First-principles data

spinel MgRh2O4; G0W0@r²SCAN; lowest direct QP gap from one-shot GW starting from r2SCAN 2.85 eV; ΔEg (direct minus fundamental, G0W0 from r²SCAN) 0.00 eV
tetragonal PtGe2O6 in No. 136; G0W0@r²SCAN; lowest direct QP gap from one-shot GW starting from r2SCAN 3.64 eV; ΔEg (direct minus fundamental, G0W0 from r²SCAN) 0.04 eV
rhombohedral (H3O)Ge2HBr2 in No. 160, start: r²SCAN; G0W0@r²SCAN; lowest direct QP gap from one-shot GW starting from r2SCAN 1.38 eV; ΔEg (direct minus fundamental, G0W0 from r²SCAN) 0.00 eV
orthorhombic MgCdGeSe4 in No. 62, start: r²SCAN; G0W0@r²SCAN; lowest direct QP gap from one-shot GW starting from r2SCAN 2.06 eV; ΔEg (direct minus fundamental, G0W0 from r²SCAN) 0.00 eV
hexagonal KNbS2 in No. 194, start: r²SCAN; G0W0@r²SCAN; lowest direct QP gap from one-shot GW starting from r2SCAN 1.79 eV; ΔEg (direct minus fundamental, G0W0 from r²SCAN) 0.42 eV
orthorhombic Ca3C3Cl2 in No. 63; G0W0@r²SCAN; lowest direct QP gap from one-shot GW starting from r2SCAN 2.82 eV; ΔEg (direct minus fundamental, G0W0 from r²SCAN) 0.06 eV
rhombohedral rubidium germanium bromide in No. 160, start: r²SCAN; G0W0@r²SCAN; lowest direct QP gap from one-shot GW starting from r2SCAN 1.85 eV; ΔEg (direct minus fundamental, G0W0 from r²SCAN) 0.00 eV
trigonal Hg3SiO2F6 in No. 164; G0W0@r²SCAN; lowest direct QP gap from one-shot GW starting from r2SCAN 4.00 eV; ΔEg (direct minus fundamental, G0W0 from r²SCAN) 0.00 eV
cubic sodium indate in No. 227, start: r²SCAN; G0W0@r²SCAN; lowest direct QP gap from one-shot GW starting from r2SCAN 4.25 eV; ΔEg (direct minus fundamental, G0W0 from r²SCAN) 0.04 eV [experimental value: NaInO2 (rhombohedral delafossite, R-3m): band gap 3.9 eV (powder, diffuse reflectance spectroscopy)]
orthorhombic lutetium chloride in No. 63, start: r²SCAN; G0W0@r²SCAN; lowest direct QP gap from one-shot GW starting from r2SCAN 6.42 eV; ΔEg (direct minus fundamental, G0W0 from r²SCAN) 0.17 eV
monoclinic Li3Y(BO3)2 in No. 14; G0W0@r²SCAN; lowest direct QP gap from one-shot GW starting from r2SCAN 8.17 eV; ΔEg (direct minus fundamental, G0W0 from r²SCAN) 0.31 eV
orthorhombic lithium orthovanadate in No. 31; G0W0@r²SCAN; lowest direct QP gap from one-shot GW starting from r2SCAN 7.06 eV; ΔEg (direct minus fundamental, G0W0 from r²SCAN) 0.06 eV [experimental value: optical gap 3.87 eV (single crystal, UV-visible transmission edge)]
1T-Sc2CCl2 in No. 164; G0W0@r²SCAN; lowest direct QP gap from one-shot GW starting from r2SCAN 2.24 eV; ΔEg (direct minus fundamental, G0W0 from r²SCAN) 0.28 eV
chalcopyrite magnesium germanium phosphide, start: r²SCAN; G0W0@r²SCAN; lowest direct QP gap from one-shot GW starting from r2SCAN 2.37 eV; ΔEg (direct minus fundamental, G0W0 from r²SCAN) 0.00 eV [experimental value: MgGeP2 (sphalerite, F-43m): band gap 2.0 eV]
hexagonal Ba3(BO3)P in No. 194; G0W0@r²SCAN; lowest direct QP gap from one-shot GW starting from r2SCAN 3.04 eV; ΔEg (direct minus fundamental, G0W0 from r²SCAN) 0.15 eV
monoclinic Rb2B2Se7 in No. 15; G0W0@r²SCAN; lowest direct QP gap from one-shot GW starting from r2SCAN 3.62 eV; ΔEg (direct minus fundamental, G0W0 from r²SCAN) 0.07 eV
orthorhombic RbB5C in No. 26; G0W0@r²SCAN; lowest direct QP gap from one-shot GW starting from r2SCAN 2.31 eV; ΔEg (direct minus fundamental, G0W0 from r²SCAN) 0.00 eV
monoclinic KAsH2 in No. 5, start: r²SCAN; G0W0@r²SCAN; lowest direct QP gap from one-shot GW starting from r2SCAN 4.19 eV; ΔEg (direct minus fundamental, G0W0 from r²SCAN) 0.00 eV
cubic mercuric fluoride in No. 225, start: r²SCAN; G0W0@r²SCAN; lowest direct QP gap from one-shot GW starting from r2SCAN 3.72 eV; ΔEg (direct minus fundamental, G0W0 from r²SCAN) 0.08 eV
β-vanadium pentoxide; G0W0@r²SCAN; lowest direct QP gap from one-shot GW starting from r2SCAN 3.13 eV; ΔEg (direct minus fundamental, G0W0 from r²SCAN) 0.28 eV [experimental value: V2O5 (Pmmn): smallest direct gap 2.3 eV (powder, diffuse reflectance)]
triclinic In3AlSe6 in No. 1; G0W0@r²SCAN; lowest direct QP gap from one-shot GW starting from r2SCAN 2.48 eV; ΔEg (direct minus fundamental, G0W0 from r²SCAN) 0.04 eV
monoclinic TaH3As2O9 in No. 5, start: r²SCAN; G0W0@r²SCAN; lowest direct QP gap from one-shot GW starting from r2SCAN 6.19 eV; ΔEg (direct minus fundamental, G0W0 from r²SCAN) 0.03 eV
SrBO2(ClO2) in Cm; G0W0@r²SCAN; lowest direct QP gap from one-shot GW starting from r2SCAN 6.64 eV; ΔEg (direct minus fundamental, G0W0 from r²SCAN) 0.30 eV
half-Heusler HfIrSb in No. 216, start: r²SCAN; G0W0@r²SCAN; lowest direct QP gap from one-shot GW starting from r2SCAN 1.61 eV; ΔEg (direct minus fundamental, G0W0 from r²SCAN) 0.00 eV
cubic Ca6ZrO8 in No. 225, start: r²SCAN; G0W0@r²SCAN; lowest direct QP gap from one-shot GW starting from r2SCAN 6.76 eV; ΔEg (direct minus fundamental, G0W0 from r²SCAN) 0.00 eV